Simulation summary

crystal  symmetry  case  method  remark  result  experimental value
β-Ga₂O₃  C2/m  -  GGA-PBEsol  -  static dielectric constant ε_0 11.8  static permittivity 10 (approximate)
orthorhombic MoNb₂O₈Zr  Pmm2  +1.5% strain applied along the [010] axis  GGA-PBEsol  -  lattice parameter along the a axis 3.573 Å; lattice parameter b 3.485 Å; c lattice constant 9.939 Å; crystal density 6.721 g/cm3; ⟨d_NN⟩ 2.083 Å; minimum distance from O to its nearest neighbors 2.045 Å  -
Y2Sc2BN5  I4/mmm  -  GGA-PBE  -  volume per atom 12.5 Å3/atom  -
cubic SeSr  Fm-3m  strained +3.6% in shear between [001] and [110]  DFT-LDA  without LO-TO splitting  maximum zone-center phonon frequency (no LO-TO splitting) 145 cm-1  unstrained SeSr (Fm-3m): zone-centre TO phonon 141 cm⁻¹
cubic HfO₂  -  -  HSE03  -  calculated min. direct gap 5.126 eV  HfO2 (monoclinic, P21/c): smallest direct gap 5.61 eV (powder, 300 K, diffuse reflectance)
AgBiO2  P4mm  -  optB88-vdW  doubtful: the gap is so narrow that the bands may be crossed or inverted  calculated min. direct gap 0.541 eV  -
zinc-blende CdTe  F-43m  -  PET-OMAD-S (machine-learned potential)  -  modulus of rigidity (Hill average) 13.68 GPa; polycrystalline Young's modulus (Hill) 36.92 GPa; c11 51.68 GPa; c12 35.45 GPa; c44 19.40 GPa; Poisson's ratio (Hill) 0.349  shear modulus 14.2 GPa, Young's modulus 37 GPa (zincblende), C11 53.3 GPa (single crystal, 293 K, ultrasonic), C12 36.5 GPa (zinc blende), C44 20.18 GPa (zinc blende, 298 K), Poisson's ratio 0.4
ordered Hf₀.₅Ti₀.₅Se₂  -  freestanding sheet, uniaxial strain of +1% parallel to the shortest primitive vector  r2SCAN meta-GGA  -  electron affinity 5.41 eV  -